Calculated properties

Task: estimate the r2SCAN result for rock-salt SrO in Fm-3m (-0.8% uniaxial strain along [111]) (remark: without LO-TO splitting).
Answer: maximum zone-center phonon frequency (no LO-TO splitting) 217 cm^-1
Experiment gives unstrained SrO (Fm-3m) a highest zone-centre phonon of 224 cm⁻¹.

Q: What does SOGGA give for WRuCu2 in I4/mmm, no. 139?
A: The formation energy from the elements is 0.25 eV/atom.

Task: estimate the HSE06 result for Ba2SrIn2As2P2 in Cm, no. 8.
Answer: Γ-point frequency of the computational cell's topmost phonon branch 300.3 cm^-1 and mixing enthalpy with respect to C2/m Ba2SrIn2As4 and C2/m Ba2SrIn2P4 3.853 meV per atom

Q: What does HSE06+BSE give for BaGeF4 in Amm2, no. 38?
A: The electron–hole binding energy of the lowest direct excitonic state is 1.679 eV, the lowest bright exciton energy is 4.287 eV and the n(589 nm) with excitonic effects is 1.742.